DFT results

| compound | symmetry | case | theory | remark | result | expt. |
|---|---|---|---|---|---|---|
| CaMg₂Bi₂ | P-3m1 | - | DFT-PBE | doubtful: it includes the strain energy of another functional's geometry | formation energy -0.55 eV/atom | - |
| CdZnO2 | P3m1 | -3% uniaxial strain along [0001] | SevenNet-l3i5 (machine-learned potential) | without LO-TO splitting | highest zone-center phonon 524 cm-1 | - |
| Li₂AgCl₃ | Immm | +1.6% biaxial strain in the (100) plane | PW91 | doubtful | hole mass (harmonic mean over directions) 1.343 m_e | - |
| ZrCrN2 | P4/mmm | on the lattice of ZrTiN2 | DFT-PBE | - | Drude plasma energy (along c) 5.431 eV; resistivity times mean free path, ρλ (mean over directions) 9.800 10⁻¹⁶ Ω m²; resistivity times mean free path, ρλ (in the basal plane) 9.499 10⁻¹⁶ Ω m²; resistivity times mean free path, ρλ (along c) 10.46 10⁻¹⁶ Ω m² | - |
| L12 VPt₃ | - | - | WC | doubtful | mean Fermi velocity 2.550 10⁵ m/s | - |
| Fe₂Pt₂PdNi₃ | Pmm2 | -1.5% uniaxial strain along [001] | DFT-PBEsol | - | volume 12.5 Å³/atom | - |
| diaspore-type HScO₂ | - | - | DFT-PBEsol | - | lowest optical phonon at the zone centre (negative if imaginary) 104.5 cm⁻¹; mean electronic relative permittivity 4.046; long-wavelength refractive index (mean over directions) 2.011 | - |
| CuTlSe2 | I-42d | +0.75% biaxial strain in the (001) plane | PBE+D3(BJ) | - | volume 26.1 Å³/atom | unstrained CuTlSe2 (I-42d): volume 24.81 Å³/atom (diffraction) |